DFT results

| Crystal | Space group | System | measured | Method | Result |
|---|---|---|---|---|---|
| rhombohedral PdS | R-3m | - | PdS (P42/m): volume 17.07 Å³/atom (diffraction) | vdW-DF-cx | volume per atom 17 Å³ per atom |
| monoclinic Mg2Rb2S3 | C2/m | - | - | G0W0@r2SCAN (with r2SCAN's spin-orbit coupling added) | theoretical G0W0+SOC direct band gap 4.42 eV; theoretical E_g,dir − E_g (G0W0+SOC) 0.04 eV |
| KInO | C2/m | - | - | optB86b-vdW | E_f -1.2 eV/atom |
| NiAl2 | Fm-3m | elements: metals | - | r²SCAN | formation energy E_f of the most favorable swap defect between two different elements 2.48 eV |